Cu2CdSnO4 [P-3m1], at 8 GPa by PBEsol => volume 13.5 Å3/atom
AlInGa2O6 [P-3m1], -1% biaxial strain in the (0001) plane by PBEsol (remark: doubtful) => mh* (harmonic average over directions) 1.617 mₑ
GeBi2Sb2S7 [P-3m1, No. 164] by HSE06@PBE => theoretical energy band gap 0.85 eV
AlBP2 [P-6m2, No. 187] by PBE+D3 => volume 20.8 Å3/atom
HfPtS2Se2 [P2/m, No. 10] by r2SCAN (remark: doubtful) => average electron effective mass 0.45 mₑ
Co3Pd2Ge2Si3 [Cmmm, No. 65] by PBEsol => volume 13.2 Å3/atom
TaNbN2 [P-6m2, No. 187], +1.5% uniaxial deformation along [11-20] by PET-OMat-S (machine-learned potential) => volume 11.1 Å3/atom
WMoS4 [Pm, No. 6], +1% biaxial strain in (001), no Poisson relaxation by PBE+D3(BJ) => static k value 12.6
IrAl5 [R-3c, No. 167] by RPBE => N(E) within ~0.4 eV of EF 0.423 states/eV per atom
Al2PAs [R3m, No. 160] by PET-OMAD-S (machine-learned potential) => bulk modulus B0 75 GPa
SrCaTi2O6 [P4/mmm, No. 123] by PBE => ΔEf -3.13 eV atom⁻¹
BiAs3Se3Te3, freestanding sheet, with the lattice vectors of BiSb3Se3Te3 by rSCAN (remark: doubtful) => ionization potential (IP) 5.68 eV
In2Ga3P5 [R3m, No. 160] by PET-OMat-S (machine-learned potential) => elastic stiffness constant C44 34.42 GPa
B19 TiPd [Pmma, No. 51] by PET-MAD-S 1.6 (machine-learned potential) => ΔEf -0.56 eV atom⁻¹
TaWMo2S8 [P3m1, No. 156] by r2SCAN (remark: doubtful) => N(E) within ~0.4 eV of EF 0.166 states/eV per atom
Ga2Se3 [R-3m, No. 166] by LDA => lowest ω_opt(Γ) (< 0 if imaginary) -89.79 cm-1
La4NiO7 [C2/m, No. 12] by PBE+U => maximum atom-resolved spin moment 1.710 μB
bronze-phase TiO2 by GFN1-xTB (tight binding) => volume 10.6 Å3/atom [measured: TiO2 (P42/mnm): volume 10.39 Å³/atom (diffraction)]
Mo2SSe3 [P-3m1] by PBE+D3(BJ) => lattice constant a 3.244 Å, lattice parameter c 25.14 Å, crystallographic density Dx 6.678 g cm⁻³, mean nearest-neighbour distance 2.486 Å
Ga5AlN5P [Cm, No. 8], -0.5% uniaxial deformation along [010] by PBE => lattice constant a 12.28 Å, length of lattice vector b 3.301 Å, lattice parameter c 7.930 Å, crystallographic density Dx 5.121 g cm⁻³, mean nearest-neighbour distance 1.988 Å, min. N–1NN distance 1.927 Å
LaGe2TaO6 [P4/mmm] by MACE-MPA-0 (machine-learned potential) => ΔEf -1.72 eV atom⁻¹
lithium formate monohydrate (LiCH3O3), (001) plane strained biaxially by -1.5% by optB88-vdW => average electron effective mass 2.81 mₑ
Pb4Cd4S7Se [Cm, No. 8] by PET-OMat-S (machine-learned potential) => ΔEf -0.51 eV atom⁻¹
Mg4SeTe3 [P3m1, No. 156] by SevenNet-l3i5 (machine-learned potential) => volume 32.5 Å3/atom
Sr2SnTiO6 [Amm2, No. 38] by LDA+U => theoretical smallest valence-to-conduction band gap at the same k-point 2.868 eV
Mg4SnSiO8 [P3m1], +1.5% uniaxial strain along [0001] by PBEsol => lattice constant a 6.001 Å, lattice parameter c 5.100 Å, crystallographic density Dx 3.884 g cm⁻³, mean nearest-neighbour distance 1.868 Å, min. Si–1NN distance 1.662 Å, longest Si–neighbour distance in the first coordination sphere 1.667 Å
alpha-Sn by PBE => volume 37.2 Å3/atom [measured: volume 34.19 Å³/atom (diffraction)]
Li7Pb2 [Cmmm] by PBE => N(E) within ~0.4 eV of EF 0.204 states/eV per atom, modulus of rigidity (Hill average) 20.13 GPa, Hill-averaged Young's modulus 47.26 GPa, Poisson's ratio (Voigt–Reuss–Hill average) 0.174, longitudinal sound speed in the polycrystalline material 3.342 km s⁻¹, shear sound speed (polycrystalline) 2.100 km s⁻¹
zinc-blende CdSe [F-43m] by r2SCAN => volume 28.9 Å3/atom [measured: CdSe (P63mc): volume 28.05 Å³/atom (diffraction)]
PtPdNi2Si4 [Pm, No. 6], (100) plane strained biaxially by +2% by revPBE => N(E) within ~0.2 eV of EF 0.300 states/eV per atom
Ruddlesden-Popper Sr2ZrO4 [I4/mmm], -0.8% uniaxial strain along [001] by LDA => volume 14.8 Å3/atom
CuSn3O4 [P4mm, No. 99], (001) plane strained biaxially by -1% by rev-vdW-DF2 => out-of-plane strain normal to (001) 1.165 %